Y₂AgCu₃ in P4mm, No. 99; DFT (r2SCAN); mean atomic volume 18 A^3/atom
Tl₃BiSe₄ in I4/mmm, No. 139; OFR2; mean atomic volume 27 A^3/atom
BaCa₄Cd in P4/mmm, No. 123; DFT (LDA); mean atomic volume 36 A^3/atom
marcasite-type ruthenium diantimonide; DFT (PBEsol); mean atomic volume 21 A^3/atom [experiment: volume 21.05 Å³/atom (diffraction)]
Cd₂HgZnSe₄ in Cm, No. 8; WC; mean atomic volume 27 A^3/atom
TaMoRuPt in Pmmm, No. 47; DFT (r2SCAN); mean atomic volume 15 A^3/atom
CrPd2 in Fmmm; DFT (r2SCAN); mean atomic volume 15 A^3/atom
PdMn₇ in Fm3̄m, No. 225; hybrid DFT (HSE06) (remark: doubtful); mean atomic volume 17 A^3/atom
YScInN₃ in Imm2, No. 44, -1.5% isotropic strain within the (001) plane; PET-OMat-S (machine-learned potential); mean atomic volume 13 A^3/atom
Ba₃MoO₆ in C2/m, No. 12; DFT (r2SCAN); mean atomic volume 17 A^3/atom
W₂C (tungsten semicarbide) in I4/mcm, No. 140; hybrid DFT (HSE06); mean atomic volume 12 A^3/atom
ScAgGa in Imm2; hybrid DFT (HSE06); mean atomic volume 19 A^3/atom
YAl₂ (yttrium dialuminide) in P6/mmm, No. 191; DFT (LDA); mean atomic volume 20 A^3/atom
Ge₂S₂SeTe in P3m1, No. 156; vdW-DF3-opt2; mean atomic volume 22 A^3/atom
Mg₂PbSe₂S in C2/m, No. 12; MACE-MPA-0+D3(BJ) (machine-learned potential); mean atomic volume 22 A^3/atom
Sn3NbGa2N2 in P3m1; DFT (r2SCAN); mean atomic volume 19 A^3/atom
ScIn2BN4 in C2/m; DFT (PBEsol); mean atomic volume 11 A^3/atom
La₃Bi₆Sb₂As in C2/m, No. 12; DFT (PBEsol); mean atomic volume 29 A^3/atom
BaIr in R3̄m, No. 166; PET-OMat-S (machine-learned potential); mean atomic volume 39 A^3/atom
Cu₃VS₃Se in R3m, No. 160; vdW-DF3-opt1; mean atomic volume 19 A^3/atom
SrCu2Te2 in P-3m1; DFT (r2SCAN); mean atomic volume 26 A^3/atom
Ga2Al2P3N in R3m; PET-OMat-S (machine-learned potential); mean atomic volume 18 A^3/atom
Rb3OBr in Pm-3m; WC; mean atomic volume 33 A^3/atom
AgIn₂Sn in P4mm, No. 99; hybrid DFT (HSE06); mean atomic volume 24 A^3/atom